DFT results

Experiment gives RbCu2VS4 (Ama2) a = 7.382, b = 18.187, c = 5.413 Å (293 K, diffraction, on the paper's own axes). At the MS2 level, RbCu2VS4 (space group Ama2) shows a lattice parameter a of 7.396 Å, a unit cell dimension b of 18.426 Å and a c of 5.369 Å.
Experimentally, VNi3 (I4/mmm) has a = 3.54, c = 7.22 Å (D0_22). At the rev-vdW-DF2 level, D022 VNi3 (space group I4/mmm) shows a lattice parameter a of 3.506 Å and a c of 7.167 Å.